| formula | symmetry | case | theory | result | expt. |
|---|---|---|---|---|---|
| orthorhombic TiFe14Al | Cmmm | - | r2SCAN | shear modulus 76 GPa; E 197 GPa | - |
| TmHg5 | Cmmm | - | r2SCAN+U | ΔE(2+ → 3+) -0.24 eV per ion; (V_divalent − V_trivalent)/V_divalent 6.4 % | - |
| Ti4AgC3 | P63/mmc | - | r2SCAN | formation energy -0.78 eV per atom | - |
| monoclinic BaAuO2 | C2/m | temperature: 300 | HSE06 | phonon thermal conductivity in the direction of highest conductivity at 300 K from HSE06 Boltzmann transport calculations 5.48 W/(m K); mean phonon thermal conductivity κ_ph at 300 K for isotopically pure material (Boltzmann transport, HSE06) 3.63 W/(m K); HSE06-BTE ratio of four-phonon to total scattering for heat-conducting modes at T = 300 K 9.5 %; thermal-conductivity-weighted median phonon mean free path at 300 K from HSE06 BTE calculations 13.2 nm; lattice thermal conductivity along the a axis at 300 K from the Boltzmann transport equation with HSE06 5.46 W/(m K); phononic thermal conductivity κ_ph parallel to the crystallographic b axis at 300 K from the BTE at the HSE06 level 2.50 W/(m K) | - |
| orthorhombic LiTi3N4 | Cmmm | - | r2SCAN | min ω_opt(Γ) 119 cm⁻¹; highest zone-centre vibrational wavenumber excluding the longitudinal-optical (LO) shift 687 cm⁻¹ | - |
| orthorhombic Ho2HgPb3 | Cmmm | - | r2SCAN | spectral bandwidth of optical hyperbolicity 0.00 eV; C* 3; CIE 1976 lightness (L*) 83; CIELAB a* 1; CIELAB b* 3; minimum ħω_p over polarizations 4.80 eV | - |
| cubic V6NiGe | Pm-3 | - | r2SCAN | V/N 12.9 Å³ per atom | - |
| orthorhombic Ca3In4O9 | Cmm2 | - | r2SCAN | V/N 15.5 Å³ per atom | - |
| (11-20)-oriented rhombohedral LaPr3Al4O12 surface | R32 | - | r2SCAN | surface energy 1.63 J/m^2 | - |
| orthorhombic La2Pt3P | Fmmm | - | r2SCAN | formation energy -1.33 eV per atom | - |
| tetragonal Mg2CdZn2S5 | I-4m2 | temperature: 300 | PBEsol | largest principal value of the PBEsol BTE lattice thermal conductivity tensor at 300 K 9.89 W/(m K); average lattice thermal conductivity of the isotopically pure crystal at 300 K (BTE, PBEsol) 8.91 W/(m K); τ_4ph⁻¹/τ_tot⁻¹ of heat-carrying modes (300 K, BTE, PBEsol) 15.0 %; MFP above which phonons contribute half of κ_L at 300 K from the Boltzmann transport equation with PBEsol 82.3 nm; phonon thermal conductivity in the a direction at 300 K from the BTE with PBEsol force constants 9.89 W/(m K); PBEsol phonon thermal conductivity in the b direction at 300 K from Boltzmann transport theory 9.89 W/(m K) | - |
| orthorhombic SrGeSe2 | Pmc21 | - | r2SCAN | formation energy -1.28 eV per atom | - |
| tetragonal Hg4BeSe5 | I-4 | - | r2SCAN+rVV10 | shear modulus 18 GPa; E 48 GPa | - |
| YHS | P-6m2 | - | r2SCAN | r2SCAN-BTE κ_l ∥ a at 300 K 31.08 W/(m K); lattice thermal conductivity along the b axis at 300 K (BTE, r2SCAN) 31.08 W/(m K); lattice thermal conductivity along [001] at 300 K obtained by solving the BTE with r2SCAN force constants 23.96 W/(m K); mean free path above which phonons carry half of the heat at 300 K (Boltzmann transport, r²SCAN) 64.7 nm; κ_L (avg., isotopically pure, 300 K, r2SCAN-BTE) 29.02 W/(m K); four-phonon scattering rate of heat-carrying phonons normalized to their total rate at 300 K (Boltzmann equation, r2SCAN functional) 7.0 % | - |
| Cd2GeSiAs4 | I-4 | - | r2SCAN | V/N 24.6 Å³ per atom | - |
| wurtz-stannite AgCd2GaS4 | - | wavelength: 502, thickness: 500, diameter: 20, bias: 1.2, gap: HSE06, bands: semilocal | AMSET (on r2SCAN's bands) | electron mobility (μ_e) in the PD 248.7 cm² V⁻¹ s⁻¹; hole mobility in the photodiode 15.7 cm² V⁻¹ s⁻¹ | - |
| Ge4Se3S | P-1 | - | strained cells' stresses (r2SCAN+rVV10) | P-wave modulus M as provided to AMSET 57 GPa | - |
| tetragonal Cu3Au7 | P4/mmm | gap: HSE06, wavelength: 193, period: 100, width: 30, height: 150 | Meep, on PBEsol | wire-grid polarization extinction ratio (PER) at 193 nm 20.1 dB; transmittance of the wire-grid polarizer at 193 nm 27 % | - |
| tetragonal CaGaN | P4/nmm | - | r2SCAN | V/N 15.9 Å³ per atom | volume = 16.05 Å³/atom (diffraction) |
| orthorhombic HfTa4B6 | Cmmm | - | r2SCAN | middle principal plasma frequency normalised by the highest 0.88; solar absorptance of a flat surface 43 %; visible light transmission (VLT) at 10 nm film thickness 25 %; LSPR quality factor −ε′/ε″ (λ = 633 nm) 0.00; spectral reflectance at 633 nm 54 %; difference in %R between polarizations (λ = 633 nm) 4 points | - |
| Zr2GaN | P63/mmc | element: Ga | r2SCAN, harmonic | lowest zone-center optical phonon frequency from r2SCAN (imaginary modes shown as negative) 75 cm⁻¹; r2SCAN maximum zone-center phonon frequency without the nonanalytic correction 512 cm⁻¹; softest cell-doubling zone-boundary phonon in r2SCAN (imaginary frequencies given as negative) 46 cm⁻¹; largest imaginary phonon frequency (r2SCAN, given as negative, 0 if none) 0 cm⁻¹; r²SCAN maximum phonon frequency ω_max 519 cm⁻¹; mean phonon wavenumber at the r²SCAN level 249 cm⁻¹ | - |
| Ge3Te4 | R-3m | (0001) surface | r2SCAN+D4 | work function φ 4.89 eV | - |
| monoclinic InNbO4 | - | - | r2SCAN | electronic dielectric permittivity ε_el (r2SCAN meta-GGA) 4.80 | - |
| monoclinic LiCa3Si2N5 | C2/c | - | r2SCAN, harmonic | lowest zone-center optical phonon frequency from r2SCAN (imaginary modes shown as negative) 8 cm⁻¹; r2SCAN maximum zone-center phonon frequency without the nonanalytic correction 989 cm⁻¹; softest cell-doubling zone-boundary phonon in r2SCAN (imaginary frequencies given as negative) -25 cm⁻¹; largest imaginary phonon frequency (r2SCAN, given as negative, 0 if none) -25 cm⁻¹; r²SCAN maximum phonon frequency ω_max 1003 cm⁻¹ | - |